Simulation summary

According to SCAN+rVV10, monoclinic calcium tin fluoride (Ca2SnF8) (C2/m, monoclinic) (+2.25% shear deformation between [010] and [001]) has a calculated band gap of 5.52 eV. According to HISS, NiPt2B3 (C2/m) has a calculated band gap of 0.00 eV. At the HSE06+D3(BJ) level, trigonal ZrPt2S2Se4 (P3m1, trigonal) (+3% shear deformation between [11-20] and [1-100]) shows a calculated band gap of 0.00 eV. At the HSE06 hybrid DFT level, rock-salt TiN (Fm-3m) (+1.2% biaxial strain in the (111) plane) shows a calculated band gap of 0.00 eV. As measured, unstrained TiN (rock-salt (B1), Fm-3m) has a band gap of 0 eV (a metal, no gap). According to DFT (PBEsol), MgAgPdZn (F-43m) (on the lattice of MgRhPdZn) has a calculated band gap of 0.00 eV. According to MVS, hexagonal barium arsenide (BaAs) (P-6m2, hexagonal) has a calculated band gap of 0.83 eV. According to r2SCAN meta-GGA, Fe3PtPd2 (Cmmm) has a calculated band gap of 0.00 eV. At the HSE06 hybrid DFT level, monoclinic lithium palladium oxide (Li2PdO3) (C2/m, monoclinic) shows a calculated band gap of 3.20 eV. Experimentally, it has a band gap of 2.29 eV (UV-vis diffuse reflectance). According to DFT (PBEsol), BaPtAu4 (Cmmm) (at 4 GPa) has a calculated band gap of 0.00 eV. At the HSE06 hybrid DFT level, orthorhombic ordered In0.8Ga0.2N (Imm2, orthorhombic) shows a calculated band gap of 0.81 eV. When In0.8Ga0.2N (alloy, P63mc) is measured, the band gap is 0.98 eV (film, 10 K, photoluminescence). According to HSE06 hybrid DFT, HgMgZnS2Se (Pm) has a calculated band gap of 1.31 eV. At the CAM-B3LYP level, rhombohedral thallium potassium fluoride (TlKF2) (R-3m, rhombohedral) shows a calculated band gap of 7.57 eV. At the HSE06 hybrid DFT level, trigonal GeZr2C3 (P3m1, trigonal) shows a calculated band gap of 1.26 eV. According to HSE06 hybrid DFT, tetragonal gold oxide (AuO) (P42/mmc, tetragonal) has a calculated band gap of 0.00 eV. According to HSE06+D3(BJ), trigonal InGa3Te2S2 (P3m1, trigonal) (+1.12% shear deformation between [1-100] and [11-20]) has a calculated band gap of 0.64 eV. At the rVV10 level, monoclinic InGaSe2Te (Cm, monoclinic) shows a calculated band gap of 0.00 eV.